Calculated properties

- Cd2Ge2As3P (C2): r2SCAN net magnetic moment μ 0.00 μB/atom
- RbC3O3 (C2/m): r2SCAN+rVV10 enthalpy of formation -1.04 eV atom⁻¹
- MgNi2Sb(20-23) slab (P6_3/mmc), spin-restricted: r2SCAN γ_surf 1.30 J/m²
- Bi2SeS2 (Pnma): r2SCAN+rVV10 modulus of rigidity (G) 17 GPa, elastic modulus 43 GPa
- LiCa7V8O16 (C2/m): r2SCAN enthalpy of formation -2.69 eV atom⁻¹
- Cu4CdGe2S7 (Cc): the study of doping limits (r2SCAN, against HSE06's band edges) n-type Fermi-level pinning position below the conduction band edge 0.87 eV, VBM-referenced Fermi energy at the hole-doping limit 0.17 eV, larger of the n-type and p-type doping limits 0.87 eV
- CuInMo2O8 (C2/c): DD-r2SCANH with spin-orbit coupling calculated band gap 1.04 eV
- Hg2SiO4 (Fddd): r2SCAN+D4 net magnetic moment μ 0.00 μB/atom
- HoPd2Si(101) slab (Pnma): BEEF-vdW, on RPBE's structures adsorption energy ΔE_H calculated with the BEEF-vdW functional -0.47 eV, adsorption energy ΔE_O calculated with the BEEF-vdW functional -1.71 eV, E_ads(H) − E_ads(O) (BEEF-vdW) 1.24 eV
- La3Pt2Zn3(001) slab (Cmcm): r2SCAN γ_surf 0.91 J/m²
- SiAs (P6_3/mmc): HSE06 calculated band gap 1.28 eV [measured: SiAs (C2/m): band gap 1.45 eV (powder, diffuse reflectance)]
- GeW17Se36 (P-6m2): r2SCAN+rVV10 volume 20.9 Å³ per atom
- TlLaTe4(001) slab (P4/nbm): r2SCAN γ_surf 0.14 J/m²
- Co4AlGe3 (R3), (11-20) surface: r2SCAN γ_surf 1.59 J/m²
- orthorhombic ZnSiN2: TASK calculated difference between the minimum direct gap and the fundamental gap with the TASK functional 0.27 eV
- Ag2CdSiTeS3 (Cm), Ru on Ag's site: the study of a defect (r2SCAN, against HSE06's band edges) defect formation energy (DFE) with EF at the center of the band gap, under defect-favoring growth conditions 2.56 eV
- Zn17CrW18N36 (C2/m): r2SCAN density 11.67 g/cm³, energy relative to competing phases 45 meV atom⁻¹, cohesive energy Ec 5.20 eV atom⁻¹
- Sr2As(101) slab (I4/mmm): r2SCAN γ_surf 0.42 J/m²
- LaPtAu (Pmma): r2SCAN+rVV10 net magnetic moment μ 0.00 μB/atom
- Cd8Zn8OSe7S8 (P1): G0W0 with spin-orbit coupling calculated band gap 1.85 eV
- orthorhombic MgSiN2 (Pna2_1): derived from HSE06, and from the study of doping limits (r2SCAN+rVV10, against HSE06's band edges) doping-limit window width 4.13 eV
- CuMnTe4 (P2_1/c): r2SCAN+rVV10 density 6.86 g/cm³, energy relative to competing phases 21 meV atom⁻¹, cohesive energy Ec 3.14 eV atom⁻¹, DOS at EF 0.33 per eV per atom
- Sc6As2S (P-62m), (11-20) surface: r2SCAN γ_surf 1.07 J/m²
- AgMgGaTe3 (I-42d): HSE06 calculated direct band gap 1.72 eV, bandgap calculated with spin–orbit coupling (SOC) 1.50 eV
- A15 Nb3Te: PBEsol density 9.46 g/cm³, energy relative to competing phases -5 meV atom⁻¹, DOS at EF 0.53 per eV per atom
- BaAu(101) slab (Pnma): r2SCAN γ_surf 0.50 J/m²
- cubic Ho2Ge2O7: r2SCAN (remark: 4f moments left out) net magnetic moment μ 0.00 μB/atom
- Ba3SiO (Pnma): r2SCAN compression modulus 41 GPa
- TiP-type ZrAs: r2SCAN+rVV10 enthalpy of formation -1.35 eV atom⁻¹
- Sc3GeS2 (Immm): r2SCAN+rVV10 modulus of rigidity (G) 67 GPa, elastic modulus 164 GPa
- kesterite Ag2ZnGeS4 (I-4): the study of doping limits (r2SCAN, against HSE06's band edges) n-type Fermi-level pinning position below the conduction band edge 0.556 eV, VBM-referenced Fermi energy at the hole-doping limit 0.22 eV
- YRuSi2 (P21/m): r2SCAN net magnetic moment μ 0.00 μB/atom